Calculated properties

We ran SevenNet-l3i5 (machine-learned potential) on hexagonal sodium sulfide (Na2S) (P6_3/mmc) and found that its volume is 20.8 Å³ per atom. Measurements on Na2S (Fm-3m) find a volume of 23.39 Å³/atom (diffraction).
We ran LDA on Zn7S6Se (Imm2) (-1% biaxial strain in the (001) plane) and found that its volume is 18.8 Å³ per atom.
We ran rVV10 on Ru2NbCN2 (Pm) and found that its computed band gap is 0.00 eV.
When cubic indium (In) (Im-3m) (+1% axial strain in the [111] direction) is calculated with BLYP, the volume is 31.4 Å³ per atom. As measured, unstrained In (I4/mmm) has a volume of 26.14 Å³/atom (diffraction).
When monoclinic ordered Mg0.25Cd0.75Te (Pm) is calculated with PET-OMat-S (machine-learned potential), the volume is 35.9 Å³ per atom.
When monoclinic ordered CdS0.25Se0.25Te0.5 (Pm) (ε_biax = -1.2% in the (001) plane) is calculated with PET-OMAD-S (machine-learned potential), the energy relative to the unstrained cell is 1.788 meV/atom and the mean in-plane stress, positive in tension is -0.780 GPa.
We ran PBEsol on tetragonal hafnium germanate (HfGeO4) (P4/mmm) and found that its lowest optical phonon at the zone centre (negative if imaginary) is -551.9 cm⁻¹.
When TiMo7 (C2/m) is calculated with MACE-MPA-0 (machine-learned potential), the volume is 15.8 Å³ per atom.
We ran SevenNet-0 (machine-learned potential) on tetragonal Sr2PbTiO6 (I4/m) and found that its energy relative to the P4mm structure is -6.25 meV/atom.
We ran revPBE+D3(BJ) on hexagonal Ba2Ag2CS (P-6m2) (remark: doubtful) and found that its density of states within about 0.2 eV of the Fermi level is 0.116 states/eV per atom.
We ran SevenNet-0 (machine-learned potential) on orthorhombic tantalum pentoxide (Ta2O5) (Pmmn) (ε_biax = -2.4% in the (001) plane) and found that its energy relative to the unstrained cell is 21.95 meV/atom and its mean in-plane stress, positive in tension is -10.18 GPa.
We ran PBEsol on Cd6S3SeTe2 (P3m1) (+1.5% uniaxial strain along [11-20], other dimensions held) and found that its energy relative to the unstrained cell is 0.984 meV/atom and its uniaxial stress, positive in tension is 1.011 GPa.